Computed values

When zinc-blende ZnSe in F-43m is calculated with PBEsol, the cell parameter a is 5.634 angstrom, the calculated density is 5.362 g/cm³ and the mean NN distance is 2.439 angstrom. Measurements on it find a = 5.669 Å (zincblende, 298 K) and a density of 5.262 g/cm³ (zincblende).

We ran r2SCAN on Au1 Ge1 La1 in P6_3mc (-0.75% biaxial strain in the (0001) plane) and found that its cell parameter a is 4.457 angstrom, its lattice parameter c is 8.307 angstrom, its calculated density is 9.495 g/cm³, its mean NN distance is 2.793 angstrom, its shortest Au–X distance (X in the first shell) is 2.585 angstrom and its maximum first-shell bond length around gold is 2.585 angstrom. When unstrained Au1 Ge1 La1 (P63mc) is measured, a = 4.462, c = 8.161 Å (diffraction).

We ran PBEsol on hexagonal Li3P (-1% biaxial strain in the (0001) plane) and found that its cell parameter a is 4.159 angstrom, its lattice parameter c is 7.511 angstrom, its calculated density is 1.529 g/cm³, its shortest P–X distance (X in the first shell) is 2.401 angstrom and its strain perpendicular to the (0001) plane is 0.076 %. In experiments on unstrained Li3P (Na3As type, P63/mmc), the density is 1.43 g/cm³ (298 K). In experiments on unstrained Li3P (hexagonal, P63/mmc), a = 4.264 Å.

When chalcopyrite LiGaTe2 in I-42d is calculated with PBEsol, the cell parameter a is 6.319 angstrom, the lattice parameter c is 11.76 angstrom, the calculated density is 4.693 g/cm³ and the mean NN distance is 2.649 angstrom. As measured, it has a = 6.338, c = 11.701 Å (chalcopyrite, 300 K, powder XRD).

When zinc-blende ZnS in F-43m (at 10 GPa) is calculated with PBEsol, the cell parameter a is 5.181 angstrom, the calculated density is 4.653 g/cm³, the mean NN distance is 2.244 angstrom, the shortest Zn–X distance (X in the first shell) is 2.244 angstrom, the maximum first-shell bond length around zinc is 2.244 angstrom and the change in cell volume is -9.611 %. Experiment gives ZnS (cubic, F-43m) at ambient pressure a = 5.41 Å (300 K) and a density of 4.079 g/cm³ (single crystal, 302 K).

When In3 Lu1 in Pm-3m is calculated with PBEsol, the cell parameter a is 4.524 angstrom, the calculated density is 9.314 g/cm³ and the mean NN distance is 3.199 angstrom. In experiments on In3 Lu1 (Pm-3m), a = 4.553 Å (diffraction).

We ran PBEsol on rock salt PbSe (at 4 GPa) and found that its cell parameter a is 5.969 angstrom, its calculated density is 8.939 g/cm³, its mean NN distance is 2.984 angstrom, its shortest Pb–X distance (X in the first shell) is 2.984 angstrom, its maximum first-shell bond length around lead is 2.984 angstrom and its change in cell volume is -6.483 %. Experiment gives PbSe (NaCl type, Fm-3m) at ambient pressure a = 6.15 Å. Experiment gives PbSe (rock salt, Fm-3m) at ambient pressure a density of 8.3 g/cm³ (300 K).

We ran PBEsol on α-rhombohedral B (at 5 GPa) and found that its cell parameter a is 4.836 angstrom, its lattice parameter c is 12.41 angstrom, its calculated density is 2.571 g/cm³, its mean NN distance is 1.710 angstrom, its shortest B–X distance (X in the first shell) is 1.654 angstrom and its maximum first-shell bond length around boron is 1.963 angstrom. When B (phase not stated) at ambient pressure is measured, the density is 2.33 g/cm³ (293 K). When B (α-rhombohedral, R-3m) at ambient pressure is measured, a = 4.91, c = 12.57 Å.

We ran PBEsol on Al1 Ba1 Ge1 H1 in P3m1 (-2% biaxial strain in the (0001) plane) and found that its cell parameter a is 4.243 angstrom, its lattice parameter c is 5.188 angstrom, its calculated density is 4.885 g/cm³, its mean NN distance is 2.127 angstrom, its shortest Ge–X distance (X in the first shell) is 2.491 angstrom and its maximum first-shell bond length around germanium is 2.491 angstrom. In experiments on unstrained Al1 Ba1 Ge1 H1 (P3m1), a = 4.345, c = 5.216 Å (300 K, diffraction).

When rock salt ScSb is calculated with PBEsol, the cell parameter a is 5.810 angstrom, the calculated density is 5.646 g/cm³, the mean NN distance is 2.905 angstrom and the avg. distance from Sb to its 6 NNs is 2.905 angstrom. Experimentally, ScSb (Fm-3m) has a = 5.85 Å (rock salt).

When C1 N1 Nb1 Ta1 in Pmm2 is calculated with r2SCAN, the cell parameter a is 2.863 angstrom, the unit cell dimension b is 3.007 angstrom, the lattice parameter c is 5.177 angstrom, the calculated density is 11.17 g/cm³ and the mean NN distance is 2.241 angstrom.

When C in R-3m (-3% biaxial strain in the (0001) plane) is calculated with rev-vdW-DF2, the cell parameter a is 2.391 angstrom, the lattice parameter c is 20.27 angstrom, the calculated density is 2.385 g/cm³, the mean NN distance is 1.380 angstrom, the shortest C–X distance (X in the first shell) is 1.380 angstrom and the maximum first-shell bond length around carbon is 1.380 angstrom. In the lab, unstrained C (hexagonal, P63/mmc) shows a density of 2.27 g/cm³ (293 K).

When B2PSb in R3m (+3% biaxial strain in the (0001) plane) is calculated with PBEsol, the cell parameter a is 3.556 angstrom, the lattice parameter c is 16.87 angstrom, the calculated density is 4.703 g/cm³, the mean NN distance is 2.054 angstrom, the shortest P–X distance (X in the first shell) is 1.935 angstrom and the maximum first-shell bond length around phosphorus is 2.137 angstrom.

We ran r2SCAN on Li3 Sb1 in Fm-3m (at 3 GPa) and found that its cell parameter a is 6.368 angstrom, its calculated density is 3.667 g/cm³, its mean NN distance is 2.758 angstrom, its shortest Li–X distance (X in the first shell) is 2.758 angstrom, its maximum first-shell bond length around lithium is 2.758 angstrom and its change in cell volume is -7.316 %. Experiment gives Li3 Sb1 (β, BiF3 type, Fm-3m) at ambient pressure a = 6.572 Å (low-temperature phase, below 923 K). Experiment gives Li3 Sb1 (β, Fm-3m) at ambient pressure a density of 3.29 g/cm³.

When N1 Ti1 is calculated with PBEsol, the cell parameter a is 4.207 angstrom, the calculated density is 5.521 g/cm³, the mean NN distance is 2.103 angstrom and the avg. distance from N to its 6 NNs is 2.103 angstrom. When N1 Ti1 (Fm-3m) is measured, a = 4.239 Å (293 K) and the density is 5.43 g/cm³ (theoretical (fully dense) value).

When AlB2-type YB2 in P6/mmm (-3.6% biaxial strain in the (0001) plane) is calculated with PBEsol, the cell parameter a is 3.156 angstrom, the lattice parameter c is 3.899 angstrom, the calculated density is 5.457 g/cm³, the mean NN distance is 2.104 angstrom, the shortest Y–X distance (X in the first shell) is 2.668 angstrom and the maximum first-shell bond length around yttrium is 2.668 angstrom. Experiment gives unstrained YB2 (AlB2 type, P6/mmm) a = 3.298 Å and a density of 5.05 g/cm³ (calculated from lattice parameters).